First-principles data

[r²SCAN+D3(BJ)] InGa3Se3S (space group P3m1, trigonal), (0001) in-plane biaxial strain of -1%: atomic volume = 24.6 Å3/atom
[PBE] KLiSe (space group P4/nmm, tetragonal), under uniaxial strain of +1.6% in the [100] direction: atomic volume = 25.3 Å3/atom [measured: unstrained KLiSe (P4/nmm): volume 24.62 Å³/atom (diffraction)]
[PET-OMAD-S+D3(BJ) (machine-learned potential)] antimony triiodide (space group P-31m, trigonal): atomic volume = 36.3 Å3/atom [measured: SbI3 (R-3): volume 42.20 Å³/atom (diffraction)]
[GFN1-xTB (tight binding)] WMo3S8 (space group Pmm2) (remark: doubtful: it relaxed to a cell whose proportions differ from the given one's by over 8%): atomic volume = 17.6 Å3/atom
[PBE+D3] ordered Mg0.5Zn0.5Br2 (space group Cmmm, orthorhombic): atomic volume = 26.7 Å3/atom
[r2SCAN] ordered Sn0.125Si0.375Ge0.5 (space group P-43m, cubic): atomic volume = 23.1 Å3/atom
[PET-MAD-S 1.6 (machine-learned potential)] Re2MoO9 (space group P4/mmm), +1.2% biaxial strain in the (001) plane: atomic volume = 13.6 Å3/atom
[PBE] ε-FeSi-type nickel monosilicide, (001) in-plane biaxial strain of -0.8%: atomic volume = 11.5 Å3/atom [measured: unstrained NiSi (Pnma): volume 12.10 Å³/atom (diffraction)]
[rigid-ion Morse (force field)] rock-salt strontium oxide, under uniaxial strain of +2% in the [001] direction: atomic volume = 17.3 Å3/atom [measured: unstrained SrO (Fm-3m): volume 17.19 Å³/atom (298 K, diffraction)]
[SevenNet-l3i5 (machine-learned potential)] PtTiN2 (space group R-3m, rhombohedral) (remark: doubtful: it relaxed to a cell whose proportions differ from the given one's by over 8%): atomic volume = 10.6 Å3/atom
[rev-vdW-DF2] cubic perovskite CaMoO3 (space group Pm-3m, cubic), 2 GPa: atomic volume = 12.2 Å3/atom [measured: CaMoO3 (Pnma) at ambient pressure: volume 11.84 Å³/atom (diffraction)]
[r2SCAN] strontium diazenide (space group I4/mmm, tetragonal): atomic volume = 15.2 Å3/atom
[PBEsol] Ga2Al5 (space group C2/m): atomic volume = 16.5 Å3/atom
[MACE-MPA-0 (machine-learned potential)] shandite-type Co3Sn2S2, (10-10) in-plane biaxial strain of +4.5%: atomic volume = 16.5 Å3/atom [measured: unstrained Co3Sn2S2 (R-3m): volume 15.54 Å³/atom (diffraction)]
[PBE] Na3Cl2Br (space group I4/mmm, tetragonal), (110) in-plane biaxial strain of +2%: atomic volume = 25.2 Å3/atom
[SevenNet-l3i5 (machine-learned potential)] Ba3HfZr2O9 (space group P4/mmm): atomic volume = 15.2 Å3/atom